crystal & symmetry & system & method & remark & V/N [Å³/atom] & measured \\
\hline
GeSi2C2 & R3m, No. 160 & - & vdW-DF & - & 14.7 & - \\
Zn2AsBr & R3m & - & vdW-DF & - & 28.7 & - \\
strontium lead tin oxide SrPbSn2O6 & I-42m, No. 121 & - & MACE-MPA-0 (machine-learned potential) & - & 13.8 & - \\
NbTiReWS8 & Pmm2, No. 25 & - & GFN1-xTB (tight binding) & doubtful: it relaxed to a cell whose proportions differ from the given one's by over 8% & 16.6 & - \\
half-Heusler HfNiSn & F-43m & -1.5% uniaxial strain along [111] & DFT (PBE) & - & 18.9 & unstrained HfNiSn (F-43m): volume = 18.77 Å³/atom (diffraction) \\
Ti4CN3 & C2/m, No. 12 & +2.4% biaxial strain in the (001) plane & GFN1-xTB (tight binding) & - & 9.6 & - \\
hafnium titanium silicide HfTi7Si8 & Pm, No. 6 & +0.5% uniaxial strain along [010] & DFT (PBEsol) & - & 14.8 & - \\
intermetallic Ta3W2Pt5 & P4/mmm, No. 123 & -0.75% biaxial strain in the (001) plane & DFT (PBEsol) & - & 15.4 & - \\